DFT results

PtNi9 (P4/m, no. 83) / r2SCAN / bulk modulus: 221 GPa
Al12CaSi4O27 (P-3, no. 147) / r²SCAN+rVV10 / bulk modulus: 228 GPa
Ru4ThSi6 (I-42m, no. 121) / r²SCAN+rVV10 / bulk modulus: 188 GPa
tetragonal InTe (I4/mcm) / r2SCAN / bulk modulus: 23 GPa; vs expt.: bulk modulus 28.7 GPa (high-pressure diffraction)
GeAs2Te5 (Pnma, no. 62) / r²SCAN+rVV10 / bulk modulus: 10 GPa
C3O6BCl3 (R3, no. 146) / r²SCAN+rVV10 / bulk modulus: 7 GPa
Zn2HgSi3As6 (Fdd2, no. 43) / r2SCAN / bulk modulus: 74 GPa
SnNi2Te3 (P21, no. 4) / r2SCAN / bulk modulus: 83 GPa
CaCsSb (P4/nmm, no. 129) / r²SCAN+rVV10 / bulk modulus: 20 GPa
YNi3P3 (I4/mmm) / PBEsol / bulk modulus: 147 GPa
LaI2F (I4/m, no. 87) / r²SCAN+rVV10 / bulk modulus: 13 GPa
CaYNi4 (Immm) / r2SCAN / bulk modulus: 97 GPa
spinel Cr2CuSe4 / r2SCAN / bulk modulus: 80 GPa; vs expt.: bulk modulus 82 GPa (powder, 300 K, diamond-cell X-ray diffraction in helium)
ScSmS3 (Pnma, no. 62) / r2SCAN / bulk modulus: 81 GPa
Hf6Y5La2N15 (C2/m, no. 12) / r2SCAN / bulk modulus: 181 GPa
Ni3Fe (P63/mmc, no. 194) / r2SCAN / bulk modulus: 212 GPa